C8H9NO [P-1, triclinic]
functional: GW (G0W0 from r2SCAN)
calculated smallest direct gap: 6.048 eV

Sc2GeO4 [Fd-3m], at 4 GPa
functional: DD-PBE0
calculated smallest direct gap: 3.624 eV

C14H8Se2 [P21/c, monoclinic]
functional: evGW0@r2SCAN
calculated smallest direct gap: 4.334 eV

SiBr4 [C2/c, monoclinic], external pressure of 8 GPa
functional: GW (G0W0 from HSE06)
calculated smallest direct gap: 6.384 eV

C3H6N8 [P-1, triclinic]
functional: HSE06+D3(BJ)
calculated smallest direct gap: 5.274 eV

C6H2B2Br2Se4 [P-1], on the lattice of C6H2B2Cl2Se4
functional: r2SCAN+D3(BJ)
calculated smallest direct gap: 3.267 eV

Pb4HgS5 [I4]
functional: LAK
calculated smallest direct gap: 1.739 eV

Cs2MgH4 [I4/mmm, tetragonal]
functional: DFT (PBEsol)
calculated smallest direct gap: 3.115 eV

Cs2MgGe [Cmcm, orthorhombic]
functional: B3LYP
calculated smallest direct gap: 0.938 eV

C7H10Se5 [P1, triclinic]
functional: GAM
calculated smallest direct gap: 1.486 eV

Sc2VAsO8 [I-4, tetragonal], under uniaxial strain of +2% in the [001] direction
functional: DFT (PBEsol)
calculated smallest direct gap: 2.607 eV

RbK4CuSb2 [R-3m, rhombohedral]
functional: HSE06 hybrid DFT
calculated smallest direct gap: 1.631 eV
shear modulus (Hill average): 5.28 GPa
Young's modulus (Hill average): 14.51 GPa
elastic constant C33: 39.97 GPa
elastic constant C44: 1.29 GPa
Poisson's ratio (Hill average): 0.374

wurtz-stannite Cu2ZnSiS4, ε = +4.5% along [010], all other strain components zero
functional: r2SCAN0
calculated smallest direct gap: 3.564 eV
experiment: unstrained Cu2ZnSiS4 (wurtz-stannite, Pmn21): smallest direct gap = 3.32 eV (300 K)

rhombohedral Ba2BiTaO6, under uniaxial strain of -0.8% in the [11-20] direction
functional: HSE06@PBE
remark: doubtful: the cells may differ in a second way, such as a distortion that only some of them made, so their differences needn't come from the stated change
calculated smallest direct gap: 3.630 eV
experiment: Ba2BiTaO6 (R-3): band gap = 3.2 eV (film, 40 nm, optical absorption)

Al4CO4 [Cmc21, orthorhombic], biaxial ε_∥ = +1%, (001) plane
functional: HSE06 hybrid DFT
calculated smallest direct gap: 5.237 eV
energy relative to the unstrained cell: 2.069 meV/atom
mean in-plane stress, positive in tension: 2.578 GPa

AlPb2NbO6 [Amm2]
functional: HSE06@PBE
calculated smallest direct gap: 2.973 eV